Computed values

Calculations on AgTi (C2/m, monoclinic) with PET-MAD-S 1.6 (machine-learned potential) yield a formation energy of 0.12 eV/atom. In experiments on AgTi (P4/nmm), the formation enthalpy is -3.199 kJ/mol (powder, direct synthesis calorimetry).
With GGA-PBE, we obtain for Ba4I5Cl3 (Pm, monoclinic) (remark: doubtful: it includes the strain energy of another functional's geometry) a formation energy of -2.14 eV/atom.
With r²SCAN, we obtain for Co2SrAs2 (I4/mmm, tetragonal) (remark: doubtful: it includes the strain energy of another functional's geometry) a formation energy of -0.61 eV/atom.
With GGA-PBEsol, we obtain for In2NAs (R3m) a formation energy of 0.12 eV/atom.
With r²SCAN, we obtain for a 2D form of In6Te3Se2S a formation energy of -0.55 eV/atom.
With RPBE, we obtain for Hf2SrBaO6 (Cmmm, orthorhombic) (remark: doubtful: it includes the strain energy of another functional's geometry) a formation energy of -3.11 eV/atom.
Calculations on Mn3Cu2AuSn2 (Pm) with MACE-MPA-0 (machine-learned potential) yield a formation energy of 0.06 eV/atom.
Calculations on CuSr2O3 (Immm, orthorhombic) with MACE-MPA-0 (machine-learned potential) yield a formation energy of -2.22 eV/atom.
Calculations on TaNbP2 (Cm) with GGA-PBE yield a formation energy of -0.99 eV/atom.
With GGA-PBEsol, we obtain for WMoZrHf3N6 (R3, rhombohedral) a formation energy of -1.15 eV/atom.
Calculations on a 2D form of GaInSSe (R3m, rhombohedral) (1 layer) with LDA (remark: doubtful: it includes the strain energy of another functional's geometry) yield a formation energy of -0.54 eV/atom.
With PW91, we obtain for CuAl3Sc4 (Im-3m, cubic) (remark: doubtful: it includes the strain energy of another functional's geometry) a formation energy of -0.40 eV/atom.
Calculations on NiLaSi (I4_1md, tetragonal) with GGA-PBEsol (remark: doubtful: it includes the strain energy of another functional's geometry) yield a formation energy of -0.70 eV/atom.
With optB88-vdW, we obtain for Nb3CN2 (Immm, orthorhombic) (remark: doubtful: it includes the strain energy of another functional's geometry) a formation energy of -1.00 eV/atom.
Calculations on In2GaScO6 (R3, rhombohedral) with MACE-MPA-0 (machine-learned potential) yield a formation energy of -2.25 eV/atom.
With GGA-PBE, we obtain for AgYF4 (R-3m, rhombohedral) a formation energy of -3.04 eV/atom.
With GGA-PBE, we obtain for Ti3Co3SiGe2 (P-6) a formation energy of -0.65 eV/atom.
Calculations on beta-Nb2N with optB88-vdW yield a formation energy of -1.17 eV/atom. Experiment gives it a formation enthalpy of -255.6 kJ/mol, or -0.8832 eV/atom (298.15 K, combustion bomb calorimetry).
With PBEsol+D3, we obtain for In3Se2S (Cm, monoclinic) a formation energy of -0.56 eV/atom.
Calculations on Si8GeCSn6 (Cm, monoclinic) with AM05 yield a formation energy of 0.30 eV/atom.
Calculations on CdMgTe2 (P3m1, trigonal) with GGA-PBEsol yield a formation energy of -0.60 eV/atom.
Calculations on NbSe4 (P4/mcc, tetragonal) with PET-MAD-S 1.6 (machine-learned potential) yield a formation energy of -0.61 eV/atom.
With GGA-PBE, we obtain for BiPbTi2O6 (R3, rhombohedral) (remark: doubtful: it includes the strain energy of another functional's geometry) a formation energy of -2.14 eV/atom.
Calculations on MoHfN2 (P-6, hexagonal) with GGA-PBEsol (remark: doubtful: it includes the strain energy of another functional's geometry) yield a formation energy of -1.22 eV/atom.
With GGA-PBE, we obtain for Ti2SrB2O7 (R32, rhombohedral) (remark: doubtful: it includes the strain energy of another functional's geometry) a formation energy of -2.63 eV/atom.
With GGA-PBEsol, we obtain for PtPdTe2 (R3m, rhombohedral) (remark: doubtful) a formation energy of -0.26 eV/atom.
With LDA, we obtain for Si3CGe2 (Imm2, orthorhombic) (remark: doubtful: it includes the strain energy of another functional's geometry) a formation energy of 0.15 eV/atom.
Calculations on VTa2Si6 (C222, orthorhombic) with vdW-DF (remark: doubtful: it includes the strain energy of another functional's geometry) yield a formation energy of -0.23 eV/atom.
Calculations on ZnSn2O5 (Cmcm) with GGA-PBEsol yield a formation energy of -1.63 eV/atom.
With GGA-PBE, we obtain for CuAl2-type CrSb2 (I4/mcm, tetragonal) a formation energy of 0.16 eV/atom.
With GGA-PBE, we obtain for Pb3SnO4 (Pmm2) (remark: doubtful: it includes the strain energy of another functional's geometry) a formation energy of -1.15 eV/atom.
With PBE+D3(BJ), we obtain for Hf2SSeTe2 (Cm) a formation energy of -1.14 eV/atom.